Simulation summary

Calculations on BaMgCu2Al2 (P-3m1) with r²SCAN+SOC yield a calculated E_g of 0.00 eV.
Calculations on α-Zr2N2S (uniaxial strain ∥ [0001]: -2.4%, transverse dimensions constant) with HSE06 yield a calculated E_g of 1.50 eV. Measurements on Zr2N2S (P63/mmc) find an optical gap of 2.9 eV (film, nanostructure, 99 nm, ellipsometry).
With r²SCAN+rVV10, we obtain for Ru8Ga (I4/mmm) (same cell size and shape as Cu8Ga) a calculated E_g of 0.00 eV.
With HSE06, we obtain for CaCu4Bi2 (R-3m) a calculated E_g of 0.00 eV.